Calculated properties

At the GGA-PBEsol level, orthorhombic O4 Ti1 W1(100) (P21212, no. 18) (film thickness 4.6 Å) shows an IP of 5.5 eV. At the vdW-DF-C09 level, Bi4Se3 (C2/m) shows a computed E_gap of 0.0 eV. According to HLE17, arsenic substituting for phosphorus in trigonal Ga1 H1 K1 P1 (P3m1, no. 156) (11.1% As-doped) has a computed largest spacing between adjacent energy levels near the Fermi level of 2.147 eV and a computed energy gap between occupied and unoccupied states of 2.147 eV. At the r²SCAN level, the (001) surface of Pb4SSe2Te (C2/m) (7.1 Å film) (remark: doubtful: the cell's symmetry or starting geometry may have kept it from a lower structure) shows a surface energy σ of 0.6 J m⁻². At the GGA-PBEsol level, monoclinic Al2 Mo1 Nb1 W12 (C2/m, no. 12) shows a volume per atom of 16 Å³/atom. At the GGA-PBEsol level, a neutral H interstitial in SrZn3Ga9 (P-1) (26-atom cell) shows a density of states within about 0.4 eV of the Fermi energy of 0.327 states/eV per atom. According to r²SCAN, the (001) surface of LaCuIn2 (Cmcm) (10.9 Å film) has a mean distance to the closest neighbouring atom of 2.839 angstrom, a slab thickness between the outermost nuclei of 10.13 angstrom and a separation of the closest pair of atoms of 2.676 angstrom. At the PET-MAD-S 1.6 (machine-learned potential) level, a neutral H interstitial in Sn2Te3 (R-3m) (35-atom cell, Sn-rich) (remark: doubtful: it includes the strain energy of another functional's geometry) shows a formation energy of 0.8 eV. At the LDA level, a neutral iodine interstitial in cubic I1 K2 La1 O6 (Fm-3m, no. 225) (40-site supercell) shows a computed largest spacing between adjacent energy levels near the Fermi level of 1.768 eV and a computed energy gap between occupied and unoccupied states of 0.000 eV. According to PET-OMat-S (machine-learned potential), orthorhombic As2 Ba1 Cd1 Sr1 (Cmc21, no. 36) has a lowest zone-center optical phonon frequency (negative if imaginary) of 58.67 cm⁻¹. At the r²SCAN level, monoclinic Ge2 O7 Sc2 (P21/c, no. 14) shows an electron effective mass m* of 0.62 mₑ. According to optB88-vdW, B2 RhAl has a density of states within about 0.4 eV of the Fermi energy of 0.344 states/eV per atom. According to GGA-PBEsol, Hg substituting for Al in Ta2AuAl (P4/mmm) (1 in 8) has a density of states within about 0.4 eV of the Fermi energy of 0.574 states/eV per atom. At the HSE level, the (110) surface of CuAlGe (F-43m) (10.1 Å film) (remark: doubtful: it includes the strain energy of another functional's geometry) shows a surface energy σ of 1.0 J m⁻². According to r2SCAN+rVV10, a neutral O interstitial in AuAg12Sn6 (R-3) (38-atom cell, from the pure elements) (remark: doubtful: it includes the strain energy of another functional's geometry) has a formation energy of 0.3 eV. At the GGA-PBEsol level, a neutral missing oxygen atom (next to 4 Li and 2 Np) in tetragonal Li4 Np1 O5 (I4/m, no. 87) (30-site supercell) shows an average outward displacement of the defect's nearest neighbors of 0.121 angstrom and a largest displacement of a host atom of 0.200 angstrom. At the GGA-PBEsol level, trigonal F6 Ga1 Ni1 Tl1(11-20) (P312, no. 149) (film thickness 10.4 Å) shows an electron affinity χ of 5.2 eV. According to LDA, sulfur substituting for fluorine (site 1 of 2) in tetragonal Cd4 F6 O1 (P42/nmc, no. 137) (1-in-24 replacement) (remark: doubtful: it includes the strain energy of another functional's geometry) has a substitutional energy of 5.1 eV. At the HSE level, copper substituting for iridium (4-fold site) in tetragonal B2 Ir5 Mg2 Ti1 (P4/mbm, no. 127) (1-in-20 replacement) shows a density of states within about 0.4 eV of the Fermi energy of 0.159 states/eV per atom. According to MS2, tetragonal O4 Sn1 Zr1 (I41/a, no. 88) (remark: doubtful: it includes the strain energy of another functional's geometry) has a ΔH_f of -2.6 eV atom⁻¹. At the LDA level, a neutral missing lanthanum atom in tetragonal La2 Mg1 Ni3 Sb4 (P-4m2, no. 115) (30-site supercell) shows a density of states within about 0.4 eV of the Fermi energy of 0.443 states/eV per atom. According to TM, a free-standing 2D crystal of monoclinic Ge1 Se2 Sn1 (P21/m, no. 11) (2-layer-thick film) has a computed smallest direct gap of 1.339 eV. In experiments on W2C (phase not stated), the work function is 4.58 eV (Richardson constant 190 A/cm2K2). At the r2SCAN+SOC level, ε-Fe2N-type W2C(11-20) (film thickness 10.4 Å) shows an E_vac − E_F of 3.9 eV. According to HSE06+D3(BJ), a neutral missing sulfur atom (site 4 of 6) in monoclinic S6 Ta1 W2 (Cm, no. 8) (27-site supercell) has a density of states within about 0.4 eV of the Fermi energy of 0.243 states/eV per atom. At the GGA-PBEsol level, tetragonal Pt3 Ru1 Y4(110) (P4/mmm, no. 123) (film thickness 9.7 Å) shows an E_vac − E_F of 3.4 eV. According to BLYP+U, the neutral lithium interstitial in cubic Ba2 Ni1 O6 U1 (Fm-3m, no. 225) (40-site supercell) has a net spin magnetic moment per cell of 9 μ_B and a largest local spin magnetic moment μ_spin of 1.723 μ_B. Measurements on bulk Y2O3 (cubic bixbyite, Ia-3) find an optical gap of 5.71 eV (powder, diffuse reflectance). At the HSE level, A-type Y2O3(10-11) (P-3m1, no. 164) (film thickness 11.1 Å) shows a computed E_gap of 1.2 eV. According to HSE, phosphorus substituting for sulfur (site 1 of 3) in wurtzite-stannite Cu2CdSnS4 (1-in-16 replacement) (remark: doubtful: it includes the strain energy of another functional's geometry) has a substitutional energy of 1.9 eV. At the r2SCAN+rVV10 level, La2Ni3Si2 (C2/m) shows a ΔH_f of -0.6 eV atom⁻¹. At the LDA level, WMoCu2Al8 (P312) shows a density of states within about 0.4 eV of the Fermi energy of 0.575 states/eV per atom. At the r2SCAN+rVV10 level, monoclinic Ag3 Ni3 O8 Te1 (C2/m, no. 12) shows a density of states within about 0.4 eV of the Fermi energy of 0.212 states/eV per atom and a largest local spin magnetic moment μ_spin of 1.546 μ_B. According to r2SCAN+rVV10, tetragonal K2 O4 Os1 Rb1(100) (I-4m2, no. 119) (film thickness 15.8 Å) has an E_vac − E_F of 3.6 eV.